Computed values

tetragonal Mg2ZrTiO6 (space group P4mm) | SCAN (remark: doubtful: it includes the strain energy of another functional's geometry) | ΔHf -3.09 eV/atom
fcc Th, fcc (A1) input geometry | SevenNet-l3i5 (machine-learned potential) | Voigt–Reuss–Hill shear modulus 20.68 GPa | isotropic Young's modulus in the Voigt–Reuss–Hill (VRH) scheme 55.37 GPa | elastic tensor component C11 82.12 GPa | elastic tensor component C12 44.90 GPa | elastic tensor component C44 22.18 GPa | Hill-averaged Poisson ratio 0.339 [experimental value: shear modulus 29 GPa (0 K), Young's modulus 73.1 GPa (fcc), C11 77 GPa (single crystal, 298 K), C12 48.9 GPa (α, fcc, single crystal, 300 K, adiabatic), C44 47.8 GPa (single crystal, 298 K, adiabatic), Poisson's ratio 0.27 (polycrystal, 295 K)]
tetragonal SrFe2As2 (space group I4/mmm) | DFT (PBE) (remark: doubtful) | density of states within about 0.2 eV of the Fermi energy 0.620 states/eV per atom | Drude plasma energy ħω_p averaged over directions 2.753 eV | ωp (basal plane) 2.844 eV | Drude plasma frequency for light polarized along c 2.561 eV | direction-averaged ρλ 21.37 10⁻¹⁶ Ω m² | in-plane ρ0 × λ (⊥ c) 20.67 10⁻¹⁶ Ω m² [experimental value: plasma energy 1.72 eV (in the basal plane, optical reflectivity)]
tetragonal Mn2CuAuIn8 (space group P422), uniaxial strain ∥ [110]: +2% | PET-OMat-S (machine-learned potential) | average volume per atom 20.9 Å³ per atom